First-principles data

Task: estimate the PBEsol result for YCrAsS (space group P4/nmm) (on the lattice of LaCrAsS).
Answer: calculated E<sub>gap</sub> 0.00 eV

Q: What does LDA give for orthorhombic NbMo<sub>3</sub>C<sub>3</sub>Si (space group Immm)?
A: The calculated E<sub>gap</sub> is 0.00 eV.

Task: estimate the PBE result for orthorhombic MoW<sub>2</sub>O<sub>9</sub> (space group Cmmm).
Answer: calculated E<sub>gap</sub> 0.27 eV

Task: estimate the rev-vdW-DF2 result for monoclinic Nb<sub>2</sub>PdS<sub>6</sub> (space group C2/m).
Answer: calculated E<sub>gap</sub> 0.00 eV

Q: What does revTPSS give for trigonal rhenium sulfide selenide (space group P-3m1)?
A: The calculated E<sub>gap</sub> is 0.00 eV.
Experiment gives ReSeS (alloy, P-1) an optical gap of 1.39 eV (exciton peak in optical absorption).

Q: What does HSE06@PBE give for TaNbSb2O10 (space group Pm) (+2.4% biaxial strain in the (001) plane)?
A: The calculated E<sub>gap</sub> is 2.14 eV.

Q: What does GW (G₀W₀@PBE) give for wurtzite gallium(III) arsenide (space group P6<sub>3</sub>mc) ((10-10) in-plane biaxial strain of +2%)?
A: The calculated E<sub>gap</sub> is 0.88 eV.
Experiment gives GaAs (phase not stated) a band gap of 1.43 eV (low-temperature grown).

Task: estimate the HSE06@PBE result for InGa7Se8 (space group P3m1) (-4.5% biaxial strain in the (0001) plane, other dimensions held).
Answer: calculated E<sub>gap</sub> 1.71 eV

Task: estimate the LDA result for orthorhombic Ti<sub>6</sub>Nb<sub>2</sub>Si<sub>7</sub>Ge (space group Pmmm) (+0.75% [100]/[010] shear strain).
Answer: calculated E<sub>gap</sub> 0.00 eV

Q: What does revPBE give for trigonal Sr<sub>3</sub>SiS (space group P3m1)?
A: The calculated E<sub>gap</sub> is 0.31 eV.

Task: estimate the PBE result for rhombohedral TiBaO<sub>2</sub> (space group R3m) (at the lattice parameters of BaHfO<sub>2</sub>).
Answer: calculated E<sub>gap</sub> 0.00 eV

Task: estimate the r²SCAN result for 10H-zinc sulphide (space group P6<sub>3</sub>mc) ([11-20] axis strained uniaxially by -0.5%).
Answer: calculated E<sub>gap</sub> 2.72 eV
In the lab, unstrained ZnS (phase not stated) shows a band gap of 3.7 eV (0 K).

Task: estimate the PBE result for trigonal Al<sub>2</sub>NbTi<sub>3</sub>C<sub>2</sub> (space group P3m1).
Answer: calculated E<sub>gap</sub> 0.00 eV

Q: What does HSE06@PBE give for 4H-silicon carbide ((0001) in-plane biaxial strain of +1.2%)?
A: The calculated E<sub>gap</sub> is 3.16 eV.
As measured, unstrained SiC (4H, P63mc) has a band gap of 3.23 eV (300 K).

Task: estimate the r²SCAN result for orthorhombic Zn<sub>2</sub>PbSeTe<sub>2</sub> (space group Imm2).
Answer: calculated E<sub>gap</sub> 1.08 eV

Q: What does LDA give for L10 MnGa (space group P4/mmm) (+1.5% biaxial strain in the (001) plane)?
A: The calculated E<sub>gap</sub> is 0.00 eV.

Q: What does LDA give for hexagonal MoSnSe<sub>4</sub> (space group P-6m2) (-3% (0001) biaxial strain, out-of-plane dimension fixed)?
A: The calculated E<sub>gap</sub> is 0.00 eV.

Q: What does PBE give for trigonal GaScYN<sub>3</sub> (space group P3m1)?
A: The calculated E<sub>gap</sub> is 0.86 eV.

Task: estimate the GW (G₀W₀@PBE) result for cubic perovskite calcium hafnate (pressure: 1.5 GPa).
Answer: calculated E<sub>gap</sub> 5.29 eV

Q: What does HSE06 give for trigonal Sn<sub>5</sub>Se<sub>6</sub>Te<sub>4</sub> (space group P3m1)?
A: The calculated E<sub>gap</sub> is 0.00 eV.

Task: estimate the HSE06@PBE result for Rb2Sn2O3 (space group R-3m).
Answer: calculated E<sub>gap</sub> 1.89 eV

Q: What does LDA give for 2H-tungsten diselenide (+4.5% [1-100]/[0001] shear strain)?
A: The calculated E<sub>gap</sub> is 0.81 eV.
Experimentally, WSe2 (P63/mmc) has a band gap of 1.2 eV (n-type).

Q: What does PBE0 give for trigonal SnSiO<sub>4</sub> (space group P321)?
A: The calculated E<sub>gap</sub> is 4.93 eV.

Q: What does HSE06 give for γ-copper iodide (space group F-43m) ((111) in-plane biaxial strain of +2%)?
A: The calculated E<sub>gap</sub> is 1.97 eV.
In experiments on unstrained CuI (F-43m), the band gap is 3.1 eV (approximate value).

Q: What does HSE06@PBE give for monoclinic Mg<sub>4</sub>Pb<sub>4</sub>S<sub>7</sub>Se (space group Cm)?
A: The calculated E<sub>gap</sub> is 1.87 eV.

Task: estimate the LDA (VWN) result for hexagonal WNbS<sub>4</sub> (space group P-6m2) ((0001) in-plane biaxial strain of +3%).
Answer: calculated E<sub>gap</sub> 0.00 eV

Q: What does PBEsol give for Ba2PbSnO6 (space group P4/mmm) (-0.75% uniaxial strain along [100])?
A: The calculated E<sub>gap</sub> is 0.00 eV.

Task: estimate the HSE06@PBE result for o-hafnia (space group Pca2<sub>1</sub>).
Answer: calculated E<sub>gap</sub> 6.23 eV
In the lab, HfO2 (monoclinic, P21/c) shows a band gap of 6.0 eV (approximate).

Task: estimate the WC result for monoclinic NiPtCo<sub>2</sub>Si<sub>4</sub> (space group Pm) ((001) in-plane biaxial strain of -1%).
Answer: calculated E<sub>gap</sub> 0.00 eV

Task: estimate the LDA result for SnGe3 (space group P3m1) (-1.2% uniaxial strain along [0001]).
Answer: calculated E<sub>gap</sub> 0.00 eV

Task: estimate the GLLB-SC result for ScInYGaN4 (space group P2/m) (-0.8% uniaxial strain along [100]).
Answer: calculated E<sub>gap</sub> 0.81 eV

Task: estimate the HSE06 result for an ultrathin sheet of BiSbS<sub>3</sub>.
Answer: calculated E<sub>gap</sub> 1.41 eV